With HSE06 hybrid DFT, we obtain for Ti₂Nb₃Ru₅ (space group P4/mmm, #123) (under 2.5 GPa pressure) a volume of 14.8 Å³ per atom.

Calculations on MnNi₅Ga₆ (space group Immm, #71) ((001) biaxial strain, ε = +1%) with HSE06 hybrid DFT (remark: not the ground state; doubtful: it relaxed to a cell whose proportions differ from the given one's by over 8%) yield a volume of 12.7 Å³ per atom.

Calculations on La2InTe (space group R-3m) with SevenNet-l3i5 (machine-learned potential) (remark: doubtful: it relaxed to a cell whose proportions differ from the given one's by over 8%) yield a volume of 36.0 Å³ per atom.

Calculations on PbZn7O8 (space group P3m1) (+4.5% biaxial strain in the (0001) plane) with DFT (PBEsol) yield a volume of 13.3 Å³ per atom.

With rev-vdW-DF2, we obtain for CrO₂ (space group R3m, #160) a volume of 9.6 Å³ per atom. As measured, CrO2 (P42/mnm) has a volume of 9.50 Å³/atom (diffraction).

Calculations on C22H10Cl4N2 (space group P-1) (at 3 GPa) with r²SCAN+D3(BJ) yield a volume of 10.4 Å³ per atom. In the lab, C22H10Cl4N2 (P-1) at ambient pressure shows a volume of 12.57 Å³/atom (174 K, diffraction).

Calculations on VNiSi (space group Pnma, #62) with r2SCAN meta-GGA yield a volume of 12.0 Å³ per atom.

Calculations on Sc₂GeS₄ (space group C2/m, #12) with HSE06 hybrid DFT yield a volume of 21.7 Å³ per atom.